DFT results

We ran GGA-PBEsol on AgHg₂GaTe₄ [I-42m, #121] (remark: without LO-TO splitting) and found that its maximum zone-center phonon frequency (no LO-TO splitting) is 192 cm-1.
When ScInZr₂C₄ [Cmmm, #65] is calculated with MACE-MPA-0 (machine-learned potential) (remark: without LO-TO splitting), the maximum zone-center phonon frequency (no LO-TO splitting) is 584 cm-1.
We ran r2SCAN meta-GGA on pyrite-type cadmium peroxide (ε_biax = -3.6% in the (110) plane) (remark: without LO-TO splitting) and found that its maximum zone-center phonon frequency (no LO-TO splitting) is 891 cm-1.
When YCuS₂ [P3m1, #156] is calculated with r2SCAN meta-GGA (remark: without LO-TO splitting), the maximum zone-center phonon frequency (no LO-TO splitting) is 342 cm-1.
We ran GGA-PBEsol on NbCo₂Zn [Fm-3m, #225] (ε_biax = +2.4% in the (001) plane) (remark: without LO-TO splitting) and found that its maximum zone-center phonon frequency (no LO-TO splitting) is 238 cm-1.
When SnZrBr₆ [R-3, #148] is calculated with r2SCAN meta-GGA (remark: without LO-TO splitting), the maximum zone-center phonon frequency (no LO-TO splitting) is 198 cm-1.
We ran HSE03 on ZrPtNi₄ [F-43m, #216] (at 2.5 GPa) (remark: without LO-TO splitting) and found that its maximum zone-center phonon frequency (no LO-TO splitting) is 380 cm-1.
We ran SevenNet-0 (machine-learned potential) on CdB2GeO6 [R-3] (remark: without LO-TO splitting) and found that its maximum zone-center phonon frequency (no LO-TO splitting) is 1186 cm-1.
We ran r2SCAN meta-GGA on BeZn₄Se₅ [I-4m2, #119] (remark: without LO-TO splitting) and found that its maximum zone-center phonon frequency (no LO-TO splitting) is 505 cm-1.
We ran GGA-PBEsol on BaTiN2 [I-42d] (remark: without LO-TO splitting) and found that its maximum zone-center phonon frequency (no LO-TO splitting) is 842 cm-1.
We ran PET-OMAD-S+D3(BJ) (machine-learned potential) on H (hydrogen) [Pa-3, #205] (at 1 GPa) (remark: without LO-TO splitting) and found that its maximum zone-center phonon frequency (no LO-TO splitting) is 4143 cm-1. When H2 (P63/mmc) at ambient pressure is measured, the highest zone-centre phonon is 4150 cm⁻¹ (coherent Raman spectroscopy of the Q1(0) vibron).
We ran N12 on NH₄At [Imm2, #44] (ε_biax = -2% in the (001) plane) (remark: without LO-TO splitting) and found that its maximum zone-center phonon frequency (no LO-TO splitting) is 3356 cm-1.
When Hf₂SnS₆ [P-3m1, #164] (at 1 GPa) is calculated with HSE06+D3 (remark: without LO-TO splitting), the maximum zone-center phonon frequency (no LO-TO splitting) is 376 cm-1.
When BaMgAsBr [P4/nmm, #129] (ε_biax = -2% in the (110) plane) is calculated with PET-OMAD-S (machine-learned potential) (remark: without LO-TO splitting), the maximum zone-center phonon frequency (no LO-TO splitting) is 272 cm-1.
When HfTiN2O [I4mm] is calculated with GGA-PBEsol (remark: without LO-TO splitting), the maximum zone-center phonon frequency (no LO-TO splitting) is 811 cm-1.
When V₃CN₂ [Immm, #71] is calculated with GGA-PBEsol (remark: without LO-TO splitting), the maximum zone-center phonon frequency (no LO-TO splitting) is 702 cm-1.
We ran r²SCAN+D4 on Ba₂HgO₂Br₂ [C2/m, #12] (remark: without LO-TO splitting) and found that its maximum zone-center phonon frequency (no LO-TO splitting) is 584 cm-1.
We ran HSE06 hybrid DFT on In₂C₃N₆ [C2/m, #12] (ε = +3% along [100], all other strain components zero) (remark: without LO-TO splitting) and found that its maximum zone-center phonon frequency (no LO-TO splitting) is 2153 cm-1.
We ran GGA-PBEsol on Ti₂Pd₂Au₂InAl [P-4m2, #115] (remark: without LO-TO splitting) and found that its maximum zone-center phonon frequency (no LO-TO splitting) is 279 cm-1.
When TiMoReS6 [Cm] (at 1.5 GPa) is calculated with rVV10 (remark: without LO-TO splitting), the maximum zone-center phonon frequency (no LO-TO splitting) is 406 cm-1.
When BiTe (bismuth monotelluride) [Fm-3m, #225] is calculated with DFT-LDA (remark: without LO-TO splitting), the maximum zone-center phonon frequency (no LO-TO splitting) is 105 cm-1. In experiments on BiTe (P-3m1), the highest zone-centre phonon is 128 cm⁻¹ (film, Raman at room temperature).
We ran rVV10 on Cu5SbTe2 [I4/mmm] (on the lattice of Ni5SbTe2) (remark: without LO-TO splitting) and found that its maximum zone-center phonon frequency (no LO-TO splitting) is 204 cm-1.
When HfZrAu₂ [Pmmm, #47] is calculated with GGA-PBEsol (remark: without LO-TO splitting), the maximum zone-center phonon frequency (no LO-TO splitting) is 174 cm-1.
When Nb₈Cu [I4/mmm, #139] is calculated with GFN1-xTB (tight binding) (remark: without LO-TO splitting), the maximum zone-center phonon frequency (no LO-TO splitting) is 178 cm-1.
When HgNi [Pm-3m, #221] (ε_biax = -0.75% in the (001) plane) is calculated with r2SCAN meta-GGA (remark: without LO-TO splitting), the maximum zone-center phonon frequency (no LO-TO splitting) is 180 cm-1.
We ran GGA-PBEsol on SrZrP₂O₈ [C2/m, #12] (remark: without LO-TO splitting) and found that its maximum zone-center phonon frequency (no LO-TO splitting) is 1181 cm-1.
We ran r2SCAN meta-GGA on PbHfO₃ (lead hafnium oxide) [P2₁/m, #11] (remark: without LO-TO splitting) and found that its maximum zone-center phonon frequency (no LO-TO splitting) is 674 cm-1.
When Mg5ZnS2Te4 [P3m1] (+2.4% biaxial strain in the (0001) plane) is calculated with HSEsol (remark: without LO-TO splitting), the maximum zone-center phonon frequency (no LO-TO splitting) is 374 cm-1.
When RhPdZnAl [P4mm] (+3% uniaxial strain along [110], other dimensions held) is calculated with HSE06 hybrid DFT (remark: without LO-TO splitting), the maximum zone-center phonon frequency (no LO-TO splitting) is 321 cm-1.
When NaGaGe [P6₃/mmc, #194] is calculated with GGA-PBEsol (remark: without LO-TO splitting), the maximum zone-center phonon frequency (no LO-TO splitting) is 285 cm-1.
We ran r²SCAN+D3(BJ) on Ti2S3Te [P3m1] (remark: without LO-TO splitting) and found that its maximum zone-center phonon frequency (no LO-TO splitting) is 385 cm-1.
We ran PET-MAD-S 1.6+D3(BJ) (machine-learned potential) on LaHBrI [R3m, #160] (lattice fixed to that of LaFBrI) (remark: without LO-TO splitting) and found that its maximum zone-center phonon frequency (no LO-TO splitting) is 793 cm-1.